Formula	Symmetry	System	Theory	Remark	Computed VBM–CBM gap [eV]	experimental value
Ni$_3$Ag$_3$Al$_2$	Pmm2	+2% isotropic strain within the (001) plane	PBE	-	0.0	-
tetragonal WSi$_2$	I4/mmm	[100] axis strained by -2.25%, remaining dimensions unchanged	WC	-	0.0	WSi2 (hexagonal, P6222): band gap = 0.4 eV (film, thermal gap from intrinsic region above 800 K, metastable phase, sheet resistivity vs temperature)
AlBN2	P-4m2	+1% biaxial strain in the (110) plane	WC	-	3.0	-
ThFe$_4$Al$_8$	I4/mmm	[110] axis strained by +1.5%, remaining dimensions unchanged	PBEsol	-	0.0	-
ordered Mg$_{0.5}$Zn$_{0.5}$Se	P3m1	-1.6% isotropic strain within the (0001) plane	HSE06@PBE	-	2.7	-
HfZrTi2Si4	Pmmm	at 5 GPa	rSCAN	-	0.0	-
ordered W$_{0.5}$Mo$_{0.5}$S$_{1.75}$Se$_{0.25}$	P3m1	+1% isotropic strain within the (0001) plane	PBE+D3(BJ)	-	0.4	-
YScAl$_2$O$_6$	Imm2	-	mBJ	-	5.0	-
HfVSe$_4$	P$\bar{3}$m1	-	r2SCAN	-	0.0	-
Ag$_3$Bi$_2$AsS$_6$	P$\bar{3}$m1	-	r2SCAN	-	0.0	-
beta-LiAlH$_4$	-	-1% [001] uniaxial strain	LAK	-	5.0	-
WMoS4	P-6m2	+2.25% biaxial strain in the (0001) plane, other dimensions held	GW (G0W0 from LDA)	-	1.1	unstrained WMoS4 (alloy, P63/mmc): band gap = 1.4 eV (photoluminescence at ambient conditions)
Ti$_3$VSi$_3$Ge	Pm	+1% isotropic strain within the (010) plane	PBEsol	-	0.0	-
Cu$_2$GeHfO$_4$	P$\bar{3}$m1	-	r2SCAN	-	0.0	-
W2CrO9	P-3m1	-	PBE	-	0.0	-
GaB3N3As	Cm	at 4 GPa	GW (G0W0 from PBE)	doubtful: the step to a band edge, which was taken from another method's bands, may not hold here	1.2	-
ordered Ga$_{1.5}$Al$_{1.5}$N$_2$As	Pmm2	[010] axis strained by +2%, remaining dimensions unchanged	r2SCAN	-	0.0	-
MnFe$_2$Co$_4$Ni$_5$	Pmmm	+3.6% [001] uniaxial strain	vdW-DF	-	0.0	-
Ga$_2$AlP$_2$Sb	P3m1	-	B3LYP	-	0.7	-
In4Se3S	P3m1	+2% biaxial strain in the (0001) plane	PBE+D3	doubtful: the gap is so narrow that the bands may be crossed or inverted	0.1	-
Sr$_3$Hf$_2$SnO$_9$	P4/mmm	shear strain of +5.4% between the [110] and [001] directions	HSE06@PBE	-	4.3	-
InGe$_2$N	P6$_3$/mmc	-	PBE	-	0.0	-
wurtzite Si$_{0.5}$Ge$_{0.5}$	P6$_3$mc	+1.5% isotropic strain within the (0001) plane	LDA	doubtful: the gap is so narrow that the bands may be crossed or inverted	0.1	Si0.5Ge0.5 (alloy, amorphous): optical gap = 1.45 eV (film, hydrogenated a-Si,Ge:H, about 50 at.% Ge, glow discharge, Tauc plot)
ordered TaW$_{0.5}$Mo$_{0.5}$S$_4$	Cm	shear strain of +4.5% between the [010] and [100] directions	r2SCAN	-	0.0	-